{"compound": "Ga2TiV2", "space_group": "P4/mbm, No. 127", "method": "GGA-PBEsol", "computed band-gap energy [eV]": 0.00}
{"compound": "Ag4BaMg6", "space_group": "P-6m2, No. 187", "method": "HSE", "DOS within ~0.4 eV of EF [states/eV per atom]": 0.441}
{"compound": "Ba2Ge2OY2", "space_group": "I4/mmm, No. 139", "method": "SevenNet-0 (machine-learned potential)", "heat of formation [eV atom⁻¹]": -1.41}
{"compound": "Mg2Pt4AlGa3", "space_group": "Fmm2", "method": "r²SCAN", "heat of formation [eV atom⁻¹]": -0.79}
{"compound": "Sn4PtS9Se", "space_group": "Cm", "system": "sheet, 1 layer", "method": "HISS", "remark": "doubtful", "EA [eV]": 4.74}
{"compound": "FeMoV2", "space_group": "P4/mmm, No. 123", "system": "neutral Mo(V), 32-atom simulation cell", "method": "r²SCAN", "average displacement of first-nearest-neighbor atoms away from the defect site [Å]": 0.023, "maximum atomic displacement in the host lattice [Å]": 0.026}
{"compound": "(001)-oriented Pd12W surface", "space_group": "Im-3, No. 204", "system": "film thickness 3.7 Å", "method": "HSEsol", "remark": "doubtful: it includes the strain energy of another functional's geometry", "surface formation energy [J m⁻²]": 1.92}
{"compound": "CoPSc", "space_group": "Pnma, No. 62", "method": "r²SCAN", "a-axis lattice constant [Å]": 6.250, "lattice parameter b [Å]": 3.735, "c-axis length [Å]": 6.936, "measured": "a = 6.268, b = 3.75, c = 7.05 Å (X-ray diffraction, on the paper's own axes)"}
{"compound": "AsAuLa", "space_group": "P3m1, No. 156", "system": "neutral C(i), 27-atom simulation cell", "method": "GGA-PBEsol", "DOS within ~0.4 eV of EF [states/eV per atom]": 0.463}
{"compound": "SmTe2Tl", "space_group": "R-3m, No. 166", "method": "r²SCAN+SOC", "computed band-gap energy [eV]": 0.00}
{"compound": "copper zinc tin selenide", "space_group": "Fmm2, No. 42", "method": "r²SCAN", "computed band-gap energy [eV]": 0.00, "measured": "Cu2ZnSnSe4 (tetragonal, I-4): band gap 1.0 eV"}
{"compound": "mercury oxide", "space_group": "P3221, No. 154", "system": "Co(Hg), Co doping level: 16.7%", "method": "optPBE-vdW", "computed HOMO-LUMO energy gap ΔEHL [eV]": 0.000}
{"compound": "CuGaSe3Zn", "space_group": "Cm, No. 8", "method": "r²SCAN", "a-axis lattice constant [Å]": 13.15, "lattice parameter b [Å]": 3.971, "c-axis length [Å]": 5.631}
{"compound": "Sn4Hf3ZrS12", "space_group": "Pm", "method": "PET-OMAD-S (machine-learned potential)", "transverse acoustic velocity vT in polycrystalline form [km s⁻¹]": 1.921, "θD^el [K]": 223.3}
{"compound": "delta-Al3Pd2", "system": "Fe(Al) (11-fold site), on 1 of 18 sublattice sites", "method": "GGA-PBEsol", "substitution energy [eV]": 2.17}
{"compound": "(10-10)-oriented Cu4Mg3Zr surface", "space_group": "R-3m, No. 166", "system": "film thickness 5.1 Å", "method": "r²SCAN", "remark": "doubtful: the cells may differ in a second way, such as a distortion that only some of them made, so their differences needn't come from the stated change", "DOS within ~0.2 eV of EF [states/eV per atom]": 0.614}
{"compound": "(100)-oriented Fe2NiPt surface", "space_group": "I-4m2, No. 119", "system": "film thickness 5.5 Å", "method": "GGA-PBEsol", "magnetic moment [μB per atom]": 1.74}
{"compound": "FeCo5Ga6", "space_group": "Immm", "system": "(001) surface, 6.0 Å film", "method": "GGA-PBEsol", "DOS within ~0.2 eV of EF [states/eV per atom]": 0.998, "highest spin moment of any atom [μB]": 2.144}
{"compound": "ordered PbSe0.75Te0.25", "space_group": "Cmmm, No. 65", "method": "optB88-vdW", "computed width of the largest electronic gap close to EF [eV]": 0.397, "computed HOMO-LUMO energy gap ΔEHL [eV]": 0.397}
{"compound": "Cd2STe5Zn4", "space_group": "P1, No. 1", "method": "WC", "computed width of the largest electronic gap close to EF [eV]": 0.729, "computed HOMO-LUMO energy gap ΔEHL [eV]": 0.729}
{"compound": "GePbSi4Sn6", "space_group": "C222, No. 21", "method": "r²SCAN", "crystal density [g/cc]": 5.258, "average nearest-neighbor distance [Å]": 2.641, "a-axis lattice constant [Å]": 6.143, "lattice parameter b [Å]": 18.48, "c-axis length [Å]": 6.146, "mean bond length at the Ge site for 4-fold coordination [Å]": 2.650}
{"compound": "Ba3In4P4Sr", "space_group": "I4mm, No. 107", "method": "SCAN+rVV10", "remark": "doubtful: it includes the strain energy of another functional's geometry", "ΔH_mix relative to SrInP (P4/nmm) and BaInP (P4/nmm) [meV per atom]": 10.26}
{"compound": "(100)-oriented Mg2S4SeZn3 surface", "space_group": "I-4m2, No. 119", "system": "film thickness 3.9 Å", "method": "optPBE-vdW", "E_vac − E_VBM [eV]": 6.30}
{"compound": "Cu3SbSe4", "space_group": "I-42m, No. 121", "system": "Ga(Cu) (site 2 of 2), on 1 of 12 sublattice sites", "method": "GGA-PBEsol", "substitution energy [eV]": -0.37}